Simulation summary

## ZrV4N5 (No. 166)
GFN1-xTB (tight binding) results
remark: doubtful: it relaxed to a cell whose proportions differ from the given one's by over 8%
K0: 184 GPa

## In2Al2AsSb3 (Pmm2)
PBEsol results
K0: 51 GPa

## rutile-type ZrO2
MACE-MPA-0 (machine-learned potential) results
K0: 196 GPa
observed: ZrO2 (P21/c): bulk modulus = 159 GPa (powder, 298 K, synchrotron X-ray diffraction under hydrostatic pressure)

## Y3ScIn4B4N12 (No. 156)
PET-MAD-S 1.6 (machine-learned potential) results
K0: 88 GPa

## K2Ca2AsBi (No. 99)
PBEsol results
K0: 20 GPa

## Li (Im-3m)
PBEsol results
K0: 14 GPa
observed: bulk modulus = 11.9 GPa (298 K, from elastic constants measured by EBSD-coupled nanoindentation)

## HfTa2C3 (Immm)
PET-OMAD-S (machine-learned potential) results
K0: 283 GPa

## Sc4Te2Se (No. 166)
PET-MAD-S 1.6 (machine-learned potential) results
K0: 69 GPa

## SrCdO2 (No. 166)
SevenNet-l3i5 (machine-learned potential) results
K0: 93 GPa

## Ru3HgC (No. 221)
PET-OMat-S (machine-learned potential) results
K0: 227 GPa

## Ir
SCAN results
K0: 408 GPa
observed: bulk modulus = 355 GPa (fcc)

## Be5Pt (No. 216)
PBE results
K0: 169 GPa